{"formula": "CdTe", "case": "+2% biaxial strain in the (001) plane", "measured": "unstrained CdTe (F-43m): highest zone-centre phonon 141 cm⁻¹ (Raman scattering)", "xc": "LDA", "remark": "without LO-TO splitting", "highest-frequency Γ mode without LO–TO splitting [cm⁻¹]": 147}